Computed values

LaCrH6 (R-3m) by PBEsol+SOC -> maximum atom-resolved spin moment 2.705 μB, magnitude of the largest atomic orbital magnetic moment 0.018 μB
GeN4SnZn2 (Pmn2_1, orthorhombic) by HSE06 hybrid DFT -> computed direct band gap 2.014 eV
GeSiO4 (Fdd2), +3% uniaxial strain along [001], other dimensions held by HSE06+BSE -> E_b^exc of the direct-exciton ground state 1.288 eV, BSE refractive index at 589 nm 1.618
MnPd6Ta (P4/mmm, tetragonal) by r2SCAN meta-GGA -> elastic stiffness c13 144.6 GPa, elastic stiffness c33 260.9 GPa, elastic stiffness c44 107.8 GPa, maximum atom-resolved spin moment 4.370 μB, m_L (most magnetic element) 0.010 μB, Poisson's ratio (Voigt–Reuss–Hill average) 0.299
CoIrNb2Si2 (P-4m2, tetragonal) by GGA-PBEsol (remark: doubtful) -> effective mass of electrons 0.19 mₑ
Ba2Sr2Zn (I4/mmm, tetragonal) by DFT-LDA -> density of states within about 0.2 eV of the Fermi energy 1.225 states/eV per atom
NaHSe (P21/m) by GLLB-SC -> computed bandgap energy 5.03 eV
BiNbO4 (Cmc21), +1.5% biaxial strain in the (001) plane by HSE06 hybrid DFT -> maximum first-shell bond length around oxygen 2.339 Å, ε_⊥ (normal to the (001) plane) -1.074 %
AuCCoLa2 (P4/mmm, tetragonal) by r2SCAN meta-GGA -> bulk elastic modulus 101 GPa
Sc2O3 (scandium sesquioxide) (P6_3/mmc, hexagonal) by GGA-PBEsol -> bulk elastic modulus 174 GPa [observed: Sc2O3 (Ia-3): bulk modulus = 189 GPa (powder, equation of state)]
CaCuF6 (R-3, rhombohedral) by GGA-PBEsol (remark: doubtful: the average over energy may be far from the value at the Fermi level itself, and can even change the other way) -> density of states within about 0.2 eV of the Fermi energy 0.651 states/eV per atom
ordered Hf0.5Zr0.5B2 (P6/mmm, hexagonal), biaxially strained by -2% in the (10-10) plane by HISS -> computed bandgap energy 0.00 eV
B2Co3Hf (P6/mmm, hexagonal) by r2SCAN meta-GGA -> computed bandgap energy 0.00 eV
AsLaPRu2 (I4mm, tetragonal) by PBEsol+DMFT -> largest persistent d-electron local moment in the paramagnet 0.040 μB, max. instantaneous d moment 1.453 μB, quasiparticle mass renormalisation 1.067
Ca3NSb2Sc (Immm, orthorhombic), +1% uniaxial strain parallel to [010] by r2SCAN meta-GGA -> volume 24.5 Å³ per atom
HfS2Se2Sn (P-3m1, trigonal) by GLLB-SC -> computed bandgap energy 1.48 eV